{"formula": "orthorhombic Ba3Sb2O", "sg": "Pbam", "xc": "HSE06", "computed min. direct gap [eV]": 1.01}
{"formula": "RhBO3", "sg": "R-3c", "xc": "HSE06", "computed min. direct gap [eV]": 3.23}
{"formula": "YAB (YAl3(BO3)4)", "sg": "R32", "xc": "HSE06", "computed min. direct gap [eV]": 7.42, "experiment": "optical gap = 7.5 eV (ultraviolet transmission cutoff)"}
{"formula": "zinc-blende cobalt(II) oxide", "xc": "HSE06", "computed min. direct gap [eV]": 2.51}
{"formula": "rhombohedral CaPbTi2O6", "sg": "R3", "xc": "HSE06", "computed min. direct gap [eV]": 3.67}
{"formula": "monoclinic RbTe4", "sg": "P2_1/c", "xc": "HSE06", "computed min. direct gap [eV]": 0.95, "computed Eg (with SOC) [eV]": 0.81}
{"formula": "monoclinic ordered ZnSiAs0.5P1.5", "sg": "C2", "xc": "HSE06", "computed min. direct gap [eV]": 1.89, "computed Eg (with SOC) [eV]": 1.87}
{"formula": "serrabrancaite (MnPO4·H2O)", "xc": "r2SCAN+U", "computed min. direct gap [eV]": 2.18}
{"formula": "orthorhombic ordered Ga0.2Al0.8Sb", "sg": "Imm2", "xc": "HSE06", "computed min. direct gap [eV]": 1.85, "computed Eg (with SOC) [eV]": 1.38, "experiment": "Ga0.2Al0.8Sb (alloy, F-43m): band gap = 1.49 eV (300 K, cast ingot, p-type 8.6e17 to 2.8e18 cm-3, optical)"}
{"formula": "tetragonal ordered CdTe0.25Se0.5S0.25", "sg": "I-42m", "xc": "HSE06", "computed min. direct gap [eV]": 1.56}
{"formula": "monoclinic Rb2Mo3O10 (rubidium trimolybdate)", "sg": "C2/c", "xc": "HSE06", "computed min. direct gap [eV]": 4.97}
{"formula": "matlockite-type strontium fluorochloride", "sg": "P4/nmm", "xc": "HSE06", "computed min. direct gap [eV]": 7.36}
{"formula": "tetragonal AuInSe2", "sg": "I-42m", "xc": "HSE06", "computed min. direct gap [eV]": 2.64}
{"formula": "CaMgF4", "sg": "P2/c", "xc": "HSE06", "computed min. direct gap [eV]": 9.38}
{"formula": "monoclinic Ti2Si2O7", "sg": "C2/m", "xc": "HSE06", "computed min. direct gap [eV]": 3.22}
{"formula": "cubic Cs2KAsF6", "sg": "Fm-3m", "xc": "HSE06", "computed min. direct gap [eV]": 6.06}
{"formula": "monoclinic Li6Sn2O7", "sg": "C2/c", "xc": "HSE06", "computed min. direct gap [eV]": 4.05}
{"formula": "tetragonal CuBe2GaSe4", "sg": "I-4", "xc": "HSE06", "computed min. direct gap [eV]": 2.49}
{"formula": "rhombohedral BaZr(BO3)2 (barium zirconium borate)", "sg": "R-3c", "xc": "HSE06", "computed min. direct gap [eV]": 6.15, "D_calc [g/cm³]": 4.36, "energy above the convex hull of competing phases [meV per atom]": -26}
{"formula": "monoclinic BaMo2TeO9", "xc": "HSE06", "computed min. direct gap [eV]": 4.16, "computed Eg (with SOC) [eV]": 4.06}
{"formula": "monoclinic NaBaI3", "sg": "P2_1/c", "xc": "HSE06", "computed min. direct gap [eV]": 4.67}
{"formula": "Sm3Au3Bi4", "sg": "I-43d", "xc": "HSE06", "remark": "4f levels left out", "computed min. direct gap [eV]": 0.82}
{"formula": "orthorhombic BaLu2S4", "sg": "Pnma", "xc": "HSE06", "computed min. direct gap [eV]": 2.59}
{"formula": "AlOF", "sg": "Pnma", "xc": "HSE06", "computed min. direct gap [eV]": 7.75}